Computed values

compound	symmetry	theory	result	measured
CsPtHCl6	P1	r²SCAN+rVV10	nearest neighbours (H–Cl) 1.45 Å; nearest neighbours (Pt–Cl) 2.32 Å; nearest neighbours (Cs–Cl) 3.42 Å	-
BaVWO6	C2	r²SCAN+U	mean Bader charge (Ba) 1.72 e; mean Bader charge (V) 2.22 e; mean Bader charge (W) 3.19 e; mean Bader charge (O) -1.19 e	-
Ta2Rh3	Fdd2	r2SCAN meta-GGA	interband ε2 (3 eV) 25; interband ε2 (5 eV) 14	-
face-centered cubic Ar	-	r²SCAN+rVV10 shifted to the HSE06 gap	refractive index at long wavelengths 1.36; electronic permittivity 1.86; refractive index at 589 nm 1.37; Abbe number 100; onset of direct absorption at 1 per μm 10.41 eV; calculated onset above band gap 0.00 eV	refractive index 1.29 (solid, 20 K), electronic permittivity 1.66
YPd5Si	P4/mmm	r2SCAN meta-GGA	mean interband ε2 from 800 to 2500 nm 15	-
YCoSn3	Cmmm	r2SCAN meta-GGA	electrons per atom (filled shells, Sn 5p) 2.8; band centre from the Fermi level (filled shells, Sn 5p) -3.16 eV	-
RbLaUS4	Imma	r²SCAN+rVV10	energy above hull 123 meV/atom; cohesive energy 5.27 eV/atom; density 4.33 g/cm³; formation energy with spin-orbit coupling -1.935 eV/atom	-
Y5RuAg2	Pbam	r2SCAN meta-GGA	colour CIELAB (L*) 75; colour CIELAB (a*) -2; colour CIELAB (b*) 4; colour CIELAB (C*) 4	-
PbCu2(SeO3)2Br2	Cmcm	r2SCAN meta-GGA	magnetic moment 0.0 μB per atom	-
Fe3Rh5	Cmmm	r2SCAN meta-GGA	elastic constant (C11) 278 GPa; elastic constant (C12) 208 GPa; elastic constant (C13) 208 GPa; elastic constant (C22) 307 GPa; elastic constant (C23) 141 GPa; elastic constant (C33) 300 GPa	-
LaAg5	F-43m	r2SCAN meta-GGA	elastic constant (C11) 117 GPa; elastic constant (C12) 70.4 GPa; elastic constant (C44) 22.8 GPa	-
Zr4InN2	Cmcm	r2SCAN meta-GGA	permittivity at 633 nm (ε1) 0.34; permittivity at 633 nm (ε2) 17	-